Calculated properties

| Formula | Space group | Functional | Volume [Å³ per atom] | experimental value |
|---|---|---|---|---|
| SrO2 (strontium peroxide) | C2/c | DFT (r2SCAN) | 14.6 | SrO2 (I4/mmm): volume 13.76 Å³/atom (diffraction) |
| Y2TiAl | P21/m | DFT (r2SCAN) | 24.8 | - |
| HfOs3B (hafnium osmium boride) | Pm-3m | DFT (PBEsol) | 13.8 | - |
| ZnFeAuSe3 (zinc iron gold selenide) | P21 | r2SCAN+rVV10 | 22.6 | - |
| HgAlSiSb3 | C2221 | r2SCAN+rVV10 | 29.5 | - |
| Mn2HfO6 (manganese hafnium oxide) | P-31m | r2SCAN+U | 10.3 | - |
| AgBi2Te4 (silver bismuth telluride) | P1 | r2SCAN+rVV10 | 31.6 | - |
| HoCr2O5 (holmium chromium oxide) | P21/c | r2SCAN+U | 10.9 | - |
| Mg4Si (magnesium silicide) | P4/mmm | DFT (r2SCAN) | 20.6 | - |
| Ga(CO3)F | P21/m | r2SCAN+rVV10 | 10.4 | - |
| LaBiO2 (lanthanum bismuth oxide) | P21/m | r2SCAN+rVV10 | 20.9 | - |
| Sr2RhSe3F | Pnma | DFT (r2SCAN) | 22.6 | - |
| Nd-Hf-Al compound NdHfAl2 | P-3m1 | DFT (r2SCAN) | 22.2 | - |
| NiSc3O6 | R-3 | r2SCAN+U | 11.3 | - |
| CsScO2 (cesium scandium oxide) | I-42d | DFT (r2SCAN) | 20.7 | - |
| CoCrZrO5 (cobalt chromium zirconium oxide) | P21/c | r2SCAN+U | 10.3 | - |
| Sc2Rh3In | P-3m1 | DFT (r2SCAN) | 16.4 | - |
| BiIrSbO7 | P-1 | r2SCAN+rVV10 | 12.0 | - |
| Fe-Pd-Ag compound Fe2PdAg | P4/mmm | DFT (r2SCAN) | 14.1 | - |
| SrLaAlTcO6 | Pmma | DFT (r2SCAN) | 11.7 | - |
| Fe9(OH)27·5H2O | P1 | r2SCAN+U+rVV10 | 7.8 | - |
| PbF2 (lead(II) fluoride) | P42/mnm | DFT (r2SCAN) | 20.4 | PbF2 (Fm-3m): volume 18.02 Å³/atom (diffraction) |
| Ag-Zn-In compound Ag2ZnIn | Fm-3m | r2SCAN+rVV10 | 17.4 | - |
| PrZrCl7 (praseodymium zirconium chloride) | P21/c | r2SCAN+rVV10 | 29.9 | - |
| Y2MnMoO6 | P21/c | r2SCAN+U | 12.2 | - |
| RbNaCrSe2 (rubidium sodium chromium selenide) | P21/m | r2SCAN+rVV10 | 26.1 | - |
| 2H beta-copper(I) thiocyanate | - | DFT (r2SCAN) | 17.0 | CuSCN (Pbca): volume 16.53 Å³/atom (diffraction) |
| TbInSiO5 | Pbca | DFT (r2SCAN) | 12.2 | - |
| Sr2Lu2O5 (strontium lutetium oxide) | Pbam | DFT (r2SCAN) | 15.1 | - |
| Ca2NiMoO6 (calcium nickel molybdenum oxide) | C2/m | r2SCAN+U | 11.5 | - |
| Sb14B19N19Te14S7 | P3 | r2SCAN+rVV10 | 19.9 | - |
| Ti3VFe4Co4Si4 | Fm-3m | DFT (r2SCAN) | 11.4 | - |